DFT results

formula, symmetry, case, measured, method, remark, result
magnesium rhodium silicide (MgRh2Si), P4/mmm, "neutral Rh on the Mg site (RhMg), 32-site supercell", -, GGA-PBEsol, -, density of states within about 0.4 eV of the Fermi level 0.374 states/eV per atom
indium hafnium tin oxide (In4HfSn2O12), P1, -, -, r²SCAN, -, formation energy -2.17 eV/atom
Mg4NiAu2, R-3m, "neutral Au-on-Mg antisite (7-fold site), 28-atom cell", -, r²SCAN, -, mean outward shift of the defect site's first shell of neighbours 0.023 Å; largest shift of a host atom 0.086 Å
Y-Sc-Al compound YSc2Al, P4mm, "(110) surface plane, 9.4-Å-thick slab", -, HSEsol, doubtful: it includes the strain energy of another functional's geometry, surface energy 1.14 J/m2
yttrium silver aluminum germanide (YAgAl4Ge2), R-3m, "(11-20) surface plane, 6.3-Å-thick slab", -, HSE, -, ionization energy 4.16 eV
silver aluminum gallium telluride (Ag2AlGaTe4), Pc, -, -, r²SCAN, -, density 5.505 g/cm³; mean distance to the nearest neighbour 2.619 Å; lattice constant a 7.692 Å; lattice constant b 8.900 Å; lattice constant c 7.697 Å; β of the conventional cell 109.6 °
Mg-Pt compound MgPt8, I4/mmm, "Ni substitutional on Pt (NiPt) (next to 1 Mg and 11 Pt), substituted fraction x = 1/24", -, HSE, doubtful: it includes the strain energy of another functional's geometry, substitution energy 0.47 eV
Ge8S3Se5, Pm, -, -, r2SCAN+rVV10, -, lattice constant a 4.489 Å; lattice constant b 3.733 Å; lattice constant c 21.65 Å
palmierite-type Ba3Nb2O8, -, "Sr substitutional on Ba (SrBa) (4-fold site), substituted fraction x = 1/6", -, r²SCAN, -, lattice constant a 6.038 Å; lattice constant c 21.14 Å; mean distance from the doped site to its 4 nearest neighbours 2.572 Å; change in volume per atom -1.800 %
MgSnPAs, Cc, -, -, SevenNet-0+D3(BJ) (machine-learned potential), -, lowest optical phonon at the zone centre (negative if imaginary) 67.01 cm⁻¹
Ru-Rh-Ga compound RuRh2Ga3, P-3m1, "neutral missing Ga atom (VGa) (next to 7 Rh and 1 Ru), 36-site supercell", -, r²SCAN, -, mean outward shift of the defect site's first shell of neighbours 0.035 Å; largest shift of a host atom 0.085 Å
MgSc2GeO6, R3, -, -, MACE-MPA-0 (machine-learned potential), -, bulk modulus 154 GPa
Sb2Sc2Se3Te3, Cm, -, -, rev-vdW-DF2, -, volume 27.9 Å³/atom
Mg2Ga2S2Se3, P-3m1, "2D slab, 1 layer thick", -, DFT-LDA, -, hole mass (harmonic mean over directions) 0.354 m_e
Rb2PBr5, -, "(100)-oriented film, thickness t ≈ 12 Å (ordered-cell indices), I substitution at the outermost Br sites", -, HSE, -, electron affinity 3.44 eV
Zr4Pt2Pd2AlGa3, Imm2, -, -, r²SCAN, -, density 9.709 g/cm³; mean distance to the nearest neighbour 2.698 Å; lattice constant a 4.476 Å; lattice constant b 11.86 Å; lattice constant c 7.757 Å; mean distance from Ga to its 11 nearest neighbours 2.871 Å
ferroelectric lithium tantalate, -, -, "band gap 4.53 eV (powder, diffuse reflectance)", r²SCAN, -, computed widest gap near the Fermi level 4.269 eV; computed gap between filled and empty levels 4.269 eV
Mo2SSe2Te, Cm, "2D slab, 4-layer slab", -, HSE06+D3, -, mean distance to the nearest neighbour 2.476 Å; height between the outermost atoms 23.73 Å; mean spacing of the layers 6.777 Å
tantalum tungsten nitride (TaWN), P4/nmm, "(100) surface plane, 9.2-Å-thick slab", -, SevenNet-0 (machine-learned potential), -, surface energy 2.67 J/m2
Ti5GeSb2, I4/mcm, -, -, HSE, doubtful: it includes the strain energy of another functional's geometry, formation energy -0.68 eV/atom
Co-Cu-Sn compound CoCuSn2, P-6m2, "neutral missing Sn atom (VSn) (next to 6 Co), 32-atom cell, μi = μi(pure element)", -, MACE-MPA-0 (machine-learned potential), -, formation energy 3.06 eV
Pd6Bi5AsSb2, P1, far pair, -, rev-vdW-DF2, -, density of states within about 0.4 eV of the Fermi level 0.464 states/eV per atom
CsCrP2S7, C2, "Cl substitutional on S (ClS) (site 1 of 4), substituted fraction x = 1/28", -, r²SCAN, -, net spin moment of the cell 11 μB; largest spin moment on one atom 2.858 μB
Cd4ZnSTe4, R3m, -, -, DFT-LDA, doubtful: it includes the strain energy of another functional's geometry, formation energy -0.31 eV/atom
La-Rh-Ag-In compound La3Rh2AgIn3, P31m, "neutral missing La atom (VLa), 27-atom cell, μi = μi(pure element)", -, r²SCAN, -, formation energy 3.10 eV
InGa5P6, P2, "neutral In-on-Ga antisite (site 2 of 3), 24-atom cell, from the pure elements", -, rev-vdW-DF2, doubtful: it includes the strain energy of another functional's geometry, formation energy 0.59 eV
LaTaN2O (010) surface, P2_1/m, 7.8-Å-thick slab, -, GGA-PBEsol, -, electron affinity 1.91 eV
titanium vanadium carbide (Ti2V3C4), C2/m, "(001) surface plane, 12.7-Å-thick slab", -, vdW-DF3-opt1, doubtful: it includes the strain energy of another functional's geometry, surface energy 2.55 J/m2
Ca4Al3Si, Pmm2, "neutral Al-on-Si antisite, 32-atom cell, from the pure elements", -, MACE-MPA-0 (machine-learned potential), -, formation energy 0.79 eV
yttrium hafnium zirconium nitride (YHf2Zr3N6), C2/m, "(100) surface plane, 13.7-Å-thick slab", -, SevenNet-l3i5 (machine-learned potential), -, surface energy 1.31 J/m2
Sc-Au-In compound Sc2Au3In, P-3m1, "(10-10) surface plane, 12.3-Å-thick slab", -, r2SCAN+SOC, doubtful: it includes the strain energy of another functional's geometry, surface energy 1.20 J/m2
Ir4Co5, I4/mmm, -, -, HSE, doubtful: it includes the strain energy of another functional's geometry, formation energy 0.04 eV/atom